DFT results

## Cs2TiBrI2Cl3 [Cm]
DFT-LDA results
ρ_calc: 4.378 g cm⁻³
mean NN distance: 2.716 Å
length of lattice vector a: 10.39 Å
cell length b: 10.46 Å
unit-cell parameter c: 7.311 Å
lattice parameter β (conventional cell): 134.0 deg

## PbSeO3 [P21/m]
DFT (PBEsol) results
ρ_calc: 7.104 g cm⁻³
mean NN distance: 1.877 Å
length of lattice vector a: 4.487 Å
cell length b: 5.539 Å
unit-cell parameter c: 6.560 Å
lattice parameter β (conventional cell): 106.6 deg
measured: density = 7 g/cm³ (monoclinic, 298 K), a = 4.544, b = 5.514, c = 6.634 Å (single crystal, single-crystal X-ray diffraction, on the paper's own axes)

## Zn2CdS3 [Cmc2_1]
DFT (PBEsol) results
ρ_calc: 4.489 g cm⁻³
mean NN distance: 2.355 Å
length of lattice vector a: 11.69 Å
cell length b: 6.753 Å
unit-cell parameter c: 6.360 Å
Zn–neighbour distance averaged over the 4 closest atoms: 2.324 Å

## Sn2PbGe5Te2Se6 [Cm]
rVV10 results
ρ_calc: 5.661 g cm⁻³
mean NN distance: 2.698 Å
length of lattice vector a: 9.360 Å
cell length b: 8.260 Å
unit-cell parameter c: 12.54 Å
lattice parameter β (conventional cell): 111.6 deg

## ordered Na0.75Li0.25Br0.25Cl0.75 [R3m]
DFT (PBE) results
ρ_calc: 1.870 g cm⁻³
mean NN distance: 2.551 Å
length of lattice vector a: 8.649 Å
unit-cell parameter c: 10.78 Å
Br–neighbour distance averaged over the 4 closest atoms: 2.762 Å
Cl–neighbour distance averaged over the 4 closest atoms: 2.639 Å

## Al4As3P [P-43m]
DFT (PBEsol) results
ρ_calc: 3.398 g cm⁻³
mean NN distance: 2.414 Å
length of lattice vector a: 5.622 Å
As–neighbour distance averaged over the 4 closest atoms: 2.449 Å
P–neighbour distance averaged over the 4 closest atoms: 2.393 Å

## PbSiGe2 [P-4m2]
DFT (PBE) results
ρ_calc: 5.843 g cm⁻³
mean NN distance: 2.547 Å
Si–neighbour distance averaged over the 4 closest atoms: 2.490 Å
Pb–neighbour distance averaged over the 4 closest atoms: 2.719 Å

## GaInO3 [R3c]
DFT (PBE) results
ρ_calc: 6.753 g cm⁻³
mean NN distance: 1.997 Å
length of lattice vector a: 5.318 Å
unit-cell parameter c: 14.01 Å
In–neighbour distance averaged over the 6 closest atoms: 2.200 Å